Experimentally, unstrained BaVAs2O8 (P21/c) has a volume of 13.99 Å³/atom (diffraction). GGA-PBEsol predicts that BaVAs2O8 [C2/m] (biaxially strained by +1% in the (001) plane) has a volume of 14.6 Å³ per atom.
r²SCAN-L predicts that BaPbSnBiO6 [F-43m] has a volume of 15.3 Å³ per atom.
r²SCAN gives Sr2TaNO3 [Immm] (biaxially strained by -1.5% in the (001) plane) a volume of 14.4 Å³ per atom.
HSEsol+SOC predicts that TlSe-type InGaSe2 [I4/mcm] (+2.4% biaxial strain in the (001) plane) has a volume of 25.8 Å³ per atom.
r²SCAN gives In12C2P3N [P1] a volume of 20.6 Å³ per atom.
GGA-PBEsol predicts that RhCo4 [I4/m] has a volume of 11.2 Å³ per atom.
GGA-PBEsol predicts that CrFe3S4 [P-43m] has a volume of 16.1 Å³ per atom.
HSE06+D3 gives C2H6ISb [Pbca] a volume of 15.3 Å³ per atom.
HSE gives TiNiCu2 [F-43m] a volume of 12.5 Å³ per atom.
BEEF-vdW predicts that Y4Sb3S [Pmm2] has a volume of 28.9 Å³ per atom.
rev-vdW-DF2 predicts that ScFeO3 [P4mm] has a volume of 12.0 Å³ per atom.
r²SCAN predicts that Sc2Sb2Se3Te3 [Pm] (at 4 GPa) has a volume of 26.3 Å³ per atom.
Measurements on unstrained Zr3O (R-3c) find a volume of 17.83 Å³/atom (diffraction). r²SCAN gives Zr3O [P6322] (biaxially strained by +0.5% in the (0001) plane) a volume of 18.1 Å³ per atom.
BEEF-vdW gives Ti5NbNi6 [Immm] a volume of 13.8 Å³ per atom.
GGA-PBEsol gives Ag3GeF7 [R3m] (-3% strain applied along the [11-20] axis) a volume of 12.9 Å³ per atom.
In the lab, unstrained ZrMo2O8 (C2/c) shows a volume of 13.00 Å³/atom (diffraction). rev-vdW-DF2 predicts that ZrMo2O8 (zirconium(IV) molybdate) [C2/m] (+1.6% strain applied along the [001] axis) has a volume of 15.3 Å³ per atom.
GGA-PBEsol predicts that Fe2CoPt2Ni3 [Pmmm] (-2.25% strain applied along the [100] axis) has a volume of 11.9 Å³ per atom.
r²SCAN predicts that AuTaS3 [Cmcm] has a volume of 18.6 Å³ per atom.
PET-MAD-S 1.6 (machine-learned potential) predicts that In3Bi6SbAs2 [C2/m] has a volume of 29.8 Å³ per atom.
TM gives Sc4TiCd5 [P4/mmm] a volume of 20.8 Å³ per atom.
GGA-PBEsol gives Fe5Ir [P4/mmm] a volume of 11.5 Å³ per atom.
HSE gives ordered Cs0.5K0.5CuC2 [P4/mmm] (biaxially strained by +0.5% in the (001) plane) a volume of 26.9 Å³ per atom.
PET-OMat-S (machine-learned potential) predicts that PbPr2Sc2O7 [I4/mmm] (at 6 GPa) has a volume of 13.8 Å³ per atom.
PET-OMAD-S (machine-learned potential) predicts that MgCdScN [P2/m] has a volume of 17.6 Å³ per atom.